Computed values

crystal & symmetry & case & experimental value & theory & remark & result \\
\hline
Mg4Zr4Pd7Pt & Cm & - & - & r2SCAN & - & density of states within about 0.4 eV of the Fermi energy 0.584 states/eV per atom \\
Zn3SnS4 & Pm-3m & - & - & PBEsol & - & theoretical bandgap 0.00 eV \\
tetragonal PdZn$_8$ & I4/mmm & - & - & r2SCAN & - & V/N 14.0 Å^3/atom \\
Heusler MnCo$_2$Si & Fm$\bar{3}$m & -2.4% biaxial strain in the (001) plane & unstrained MnCo2Si (Fm-3m): volume 11.09 Å³/atom (diffraction) & r2SCAN & - & V/N 10.6 Å^3/atom \\
CdGeAs2 & Ama2 & - & CdGeAs2 (phase not stated): band gap 0.53 eV (crystalline state, from electrical measurements) & PBEsol & - & theoretical bandgap 0.00 eV \\
hexagonal LaNiGe & P6$_3$/mmc & - & - & r2SCAN & - & density of states within about 0.2 eV of the Fermi energy 1.010 states/eV per atom \\
Bi2SbSe4 & Imma & on the lattice of Bi2SbTe4 & - & HSE06 & - & density of states within about 0.4 eV of the Fermi energy 0.381 states/eV per atom \\
tetragonal W$_3$MoO$_{12}$ & I4mm & - & - & EV93 & doubtful & absorption index k at 589 nm 0.595 \\
rhombohedral InTlF$_6$ & R$\bar{3}$ & - & - & revTPSS & - & conduction-band effective mass 0.52 m_e \\
tetragonal KAgTlAlS$_4$ & I$\bar{4}$ & - & - & PET-OMat-S (machine-learned potential) & - & G$_{Hill}$ 8.36 GPa; E$_{Hill}$ 23.39 GPa; elastic stiffness constant C$_{11}$ 56.57 GPa; elastic stiffness constant C$_{12}$ 33.78 GPa; elastic stiffness constant C$_{13}$ 34.52 GPa; elastic stiffness constant C$_{33}$ 38.54 GPa \\
Ba2UNiO6 & Fm-3m & - & - & LDA & - & magnetization M 0.20 μ_B/atom \\
V2NbB4 & Immm & - & - & PBEsol & - & ρ 6.274 g/cm3; avg. NN distance r$_{NN}$ 1.994 Å; unit-cell edge length a 3.022 Å; length of lattice vector b 3.126 Å; length of lattice vector c 13.34 Å; mean V-site bond distance (CN = 6) 2.251 Å \\
Nb3VAs4Te4 & C2 & - & - & PBEsol & - & V/N 20.1 Å^3/atom \\
tetragonal UBiTe & P4/nmm & +3% biaxial strain in the (001) plane, other dimensions held & - & PBEsol & - & avg. NN distance r$_{NN}$ 3.149 Å; minimum distance from Te to its nearest neighbors 3.142 Å; longest Te–X distance (X = first-shell neighbor) 3.236 Å \\
tetragonal Cu$_2$CoHfSe$_4$ & I$\bar{4}$2m & - & - & PET-OMat-S (machine-learned potential) & - & G$_{Hill}$ 13.55 GPa; E$_{Hill}$ 38.04 GPa; elastic stiffness constant C$_{11}$ 79.16 GPa; elastic stiffness constant C$_{12}$ 62.61 GPa; elastic stiffness constant C$_{13}$ 58.97 GPa; elastic stiffness constant C$_{33}$ 75.46 GPa \\
CoIn6 & P4/mmm & -1% uniaxial strain along [100] & - & HSE06 & - & V/N 23.0 Å^3/atom \\